Within DFT (PBEsol), Cd<sub>2</sub>PbSb<sub>4</sub>Si (No. 121) is found to have a ΔE<sub>f</sub> of 0.12 eV per atom.
Within GLLB-SC, CH<sub>4</sub>N<sub>2</sub>Se (No. 129) (at 0.5 GPa) is found to have a hole effective mass (harmonic mean over directions) of 1.952 m_e.
intermetallic Ir<sub>2</sub>Pb (No. 62) (on the lattice of Ir2Sn) was studied in DFT (r2SCAN), where its elastic-constant Debye temperature T<sub>D</sub> equals 258.7 K.
beta-Mn2V2O7 (C2/m) (-0.8% biaxial strain in the (001) plane) was studied in WC+U, where its maximum local spin moment equals 4.401 Bohr magnetons. As measured, unstrained Mn2V2O7 (alpha, triclinic, P-1) has an ordered moment of 5.19 μB (single crystal, for Mn, 4 K, single-crystal neutron diffraction refinement).